When an isolated sheet of CoPS4 is calculated with PBEsol, the ionization potential is 5.7 eV.
We ran PET-OMAD-S (machine-learned potential) on Zn2Mg2STe3 [Cm] and found that its ΔH_f is -0.7 eV per atom.
When AlB5N3P3 [Amm2] is calculated with PET-OMat-S+D3(BJ) (machine-learned potential), the average volume per atom is 13 Å³ per atom.
When ordered WSe1.75Te0.25 [P3m1] (-1% biaxial strain in the (0001) plane) is calculated with PBE+D3(BJ), the elastic strain energy is 2.988 meV per atom and the average in-plane stress (tensile positive) is -2.325 GPa.
We ran PET-MAD-S 1.6 (machine-learned potential) on silver aluminium telluride [R-3m] and found that its minimum optical phonon frequency ω_min at the Γ point (imaginary modes negative) is 59.96 cm⁻¹.
When NbSe2 [P63/mmc] is calculated with PBE+D3(BJ), the near-Fermi-level density of states (DOS, window half-width ≈ 0.2 eV) is 0.858 states/eV per atom, the intraband plasma frequency ω_p (isotropic average) is 3.256 eV, the Drude plasma frequency for light polarized in the basal plane is 3.521 eV, the c-axis Drude plasma frequency is 2.647 eV, the ρ × λ (directional average) is 14.74 10⁻¹⁶ Ω m² and the resistivity–mean free path product in the basal plane is 11.95 10⁻¹⁶ Ω m². When it is measured, the plasma energy is 2.71 eV (in the basal plane, from the integrated optical conductivity, on a single crystal), the plasma energy is 2.71 eV (in the basal plane, conductivity sum rule to 8) and the plasma energy is 1.21 eV (along c, from the integrated optical conductivity, on a single crystal).
When Sn3GeSi2N8 [Pm] is calculated with LDA (remark: doubtful: it includes the strain energy of another functional's geometry), the ΔH_f is -0.5 eV per atom.
When MgZn [Pmma] is calculated with PBE, the average volume per atom is 18 Å³ per atom.